Computed values

With BLYP, we obtain for AgAlTe$_2$ (I$\bar{4}$2d) a calculated least direct gap of 0.82 eV. Experimentally, it has a band gap of 2.2 eV (chalcopyrite).

Calculations on Tl2TeBr6 (P4/mnc) with optB88-vdW yield a lattice constant a of 7.333 Å and a lattice constant c of 11.139 Å. As measured, Tl2TeBr6 (P4/mnc) has a = 7.468 Å (X-ray powder diffraction).

Calculations on NiSbTi (F$\bar{4}$3m) with OFR2 yield a lattice constant a of 5.886 Å. Measurements on it find a = 5.872 Å (diffraction).

Calculations on stage-1 C$_8$Rb with AM05 yield a longitudinal speed of sound of 8.80 km/s, a transverse speed of sound of 5.27 km/s and a Debye temperature of 349 K. When it is measured, the Debye temperature is 361.9 K (calorimetric, low-temperature calorimetry).